Calculated properties

CrMoP2 (space group P-6m2, #187), P-6m2 site ordering, fraction of unlike pairs = 19% / OFR2 / density of states within about 0.4 eV of the Fermi energy 0.539 states/eV per atom
Cr4P7Sb (space group P1, #1), at 10 gigapascals / r2SCAN / average volume per atom 12.8 Å^3/atom
BaBiK (space group P-62m, #189) / PBEsol / bulk modulus 22 GPa
As2O9S2 (space group P21/c, #14), at 1.5 gigapascals / MACE-MPA-0+D3(BJ) (machine-learned potential) / average volume per atom 13.6 Å^3/atom [lab value: As2O9S2 (P21/c) at ambient pressure: volume = 14.13 Å³/atom (diffraction)]
Mo3S7TeV (space group P3m1, #156), using the TaMo3S7Te cell parameters / r²SCAN+D3(BJ) / total magnetic moment per atom 0.08 μ_B/atom
BaSrIn4O8 (space group P-31m) / SG4 / average volume per atom 17.6 Å^3/atom
SrCaW2O8 (space group I-4) / GAM / hole effective mass (harmonic mean over directions) 2.666 mₑ
F6MoNb (space group Fm-3m, #225) / PET-OMat-S (machine-learned potential) / bulk modulus 83 GPa